| formula | symmetry | case | method | remark | highest phonon wavenumber at q = 0 (without LO–TO splitting) [1/cm] | experiment |
|---|---|---|---|---|---|---|
| InCu2ScO4 | C2/m | - | DFT (PBEsol) | without LO-TO splitting | 676 | - |
| YbC6 | P6_3/mmc | (0001) biaxial strain, ε = -1.5% | PET-OMat-S (machine-learned potential) | without LO-TO splitting | 1568 | unstrained YbC6 (stage-1 graphite intercalation compound, P63/mmc): highest zone-centre phonon = 1515 cm⁻¹ (300 K, micro-Raman) |
| AlBNP | P3m1 | +2% biaxial strain in the (0001) plane | DFT (PBE) | without LO-TO splitting | 816 | - |
| NbP | I41md | -0.5% biaxial strain in the (001) plane | DFT (PBEsol) | without LO-TO splitting | 390 | unstrained NbP (non-centrosymmetric body-centred tetragonal (NbAs type), I41md): highest zone-centre phonon = 389.2 cm⁻¹ (single crystal, 300 K, polarized micro-Raman) |
| rock-salt TiN | Fm-3m | - | DFT (LDA) | without LO-TO splitting | 549 | - |
| Tl3SbO3 | R3m | - | MACE-MPA-0 (machine-learned potential) | without LO-TO splitting | 565 | - |
| ordered Sn0.5Ge0.5Se2 | Cmmm | - | DFT (PBEsol) | without LO-TO splitting | 206 | - |
| Sb2SeTe2 | - | sheet, under an in-plane biaxial strain of -3% | DFT (PBEsol) | without LO-TO splitting | 201 | - |
| t-hafnium dioxide | - | (001) biaxial strain, ε = -2.4% | DFT (PBEsol) | without LO-TO splitting | 725 | unstrained HfO2 (P21/c): highest zone-centre phonon = 773 cm⁻¹ (Raman scattering) |
| WS2 (tungsten disulphide) | - | sheet, under an in-plane biaxial strain of +2% | DFT (PBE) | without LO-TO splitting | 410 | - |
| antiperovskite SnCa3O | Pm-3m | uniaxial ε_[001] = +2.25%, ε_⊥ = 0 | DFT (PBE) | without LO-TO splitting | 279 | - |
| Ga4NP3 | P-4m2 | shear strain of +6.75% between the [100] and [001] directions | GFN1-xTB (tight binding) | without LO-TO splitting | 390 | - |
| PtIn | Pm-3m | - | DFT (r2SCAN) | without LO-TO splitting | 126 | - |
| TaP (tantalum phosphide) | P-6m2 | (0001) biaxial strain, ε = +2.4% | DFT (LDA) | without LO-TO splitting | 366 | unstrained TaP (non-centrosymmetric body-centred tetragonal (NbAs type), I41md): highest zone-centre phonon = 410.9 cm⁻¹ (single crystal, 300 K, polarized micro-Raman) |
| Pt2Pd3Ge2Si3 | P3m1 | - | SevenNet-0 (machine-learned potential) | doubtful: it relaxed to a cell whose proportions differ from the given one's by over 8%; without LO-TO splitting | 296 | - |
| L12 Pt3Y | Pm-3m | - | MACE-MPA-0 (machine-learned potential) | without LO-TO splitting | 180 | - |